| Formula | Symmetry | System | Functional | Remark | Result | measured |
|---|---|---|---|---|---|---|
| FeAu₄ | No. 166 | - | PBE+rVV10L | - | density of states within about 0.2 eV of the Fermi energy 0.605 states/eV per atom; spin polarisation near the Fermi level -51.36 %; maximum atom-resolved spin moment 2.966 μ_B | - |
| phosphorus | - | nanosheet, +1.6% uniaxial strain along a shortest lattice vector | DFT-r2SCAN | - | valence band maximum below the vacuum level 5.0 eV | - |
| Ti₄Pt₃NiGe₄ | No. 160 | - | DFT-r2SCAN | - | electron effective mass 2.24 m_e | - |
| Sr₂MnTeO₆ | No. 87 | - | PW91+U | not the ground state | electron effective mass 0.44 m_e | - |
| NiCu2O4 | I41/a | - | DFT-PBEsol | - | unit cell dimension a 5.130 Å; unit-cell edge length c 10.07 Å; mass per unit volume 6.259 g/cm³; mean distance to the closest neighbouring atom 1.847 Å | - |
| titanium disulfide | No. 194 | at 4 GPa | DFT-r2SCAN | - | DOS at the Fermi level 0.212 states/eV per atom | - |
| TiSTe | - | sheet | revPBE | - | density of states within about 0.2 eV of the Fermi energy 0.307 states/eV per atom | - |
| PbMg₄SeTe₄ | No. 160 | - | DFT-PBEsol | - | mass per unit volume 4.379 g/cm³; mean distance to the closest neighbouring atom 2.751 Å; unit cell dimension a 4.494 Å; unit-cell edge length c 58.13 Å; mean Mg-site bond distance (CN = 4) 2.744 Å | - |
| α-tungsten monoboride | No. 141 | +1.6% biaxial strain in the (001) plane | DFT (LDA) | - | calculated energy gap 0.0 eV | unstrained WB (I41/amd): band gap = 0 eV (a metal, no gap) |
| Lu₂GaBiO₆ | No. 187 | - | DFT (LDA) | - | average volume per atom 14 A^3/atom | - |
| Cd₂MnZnS₄ | No. 8 | - | DFT-PBE | - | directionally averaged hole effective mass (harmonic mean) 0.362 m_e; maximum atom-resolved spin moment 4.283 μ_B | - |
| CrAsSe₄ | - | nanosheet, +1.5% biaxial strain in its plane | DFT-PBEsol | - | mean distance to the closest neighbouring atom 2.482 Å; out-of-plane distance between the outermost atoms 2.930 Å; distance from chromium to the closest atom in its first coordination shell 2.457 Å; maximum distance from Cr to its first-shell neighbors 2.471 Å | - |
| Mo4Ge3Sn | R3m | - | DFT-PBE | - | average volume per atom 18 A^3/atom | - |
| Ga₄AlPAs₄ | No. 160 | - | DFT-r2SCAN | - | calculated min. direct gap 1.308 eV | - |
| zinc oxide | No. 216 | - | HSE06@PBE | - | calculated energy gap 2.3 eV | band gap = 3.27 eV (zinc blende) |
| cubic barium zirconate | - | -2.4% uniaxial strain along [110], other dimensions held | DFT-PBEsol | - | mean distance to the closest neighbouring atom 2.240 Å; distance from zirconium to the closest atom in its first coordination shell 2.070 Å; maximum distance from Zr to its first-shell neighbors 2.095 Å | - |
| In₂AlBi₃ | No. 156 | - | MACE-MPA-0 (machine-learned potential) | without LO-TO splitting | highest-frequency Γ mode without LO–TO splitting 230 cm^-1 | - |
| ordered W₀.₅Mo₀.₅Te₂ | No. 187 | +0.8% uniaxial strain along [1-100] | PBE0@PBE | - | calculated min. direct gap 1.984 eV | - |
| TaNbP2 | Imm2 | +4.5% uniaxial strain along [010] | DFT-r2SCAN | - | average volume per atom 16 A^3/atom | - |
| zinc telluride | - | at 1 GPa | DFT-PBE | doubtful | relative permittivity εr (electronic contribution, averaged over directions) 9.008 | ZnTe (F-43m) at ambient pressure: electronic permittivity = 7.28 |
| Ge2SnTiO6 | P4mm | - | DFT-PBEsol | - | average volume per atom 13 A^3/atom | - |
| ZrSSe | No. 156 | - | HSEsol | - | calculated energy gap 1.0 eV | ZrSSe (P-3m1): band gap = 1.46 eV (single crystal, n-type, approximate) |
| W₃MoS₇Se | No. 156 | -1% biaxial strain in the (0001) plane | PBE+D3(BJ) | - | E_strain 3.243 meV atom⁻¹; average of the two in-plane principal stresses (tension taken as positive) -2.996 GPa | - |
| CuAlTi₂O₆ | No. 146 | - | r²SCAN+D3(BJ) | doubtful | static εr 26 | - |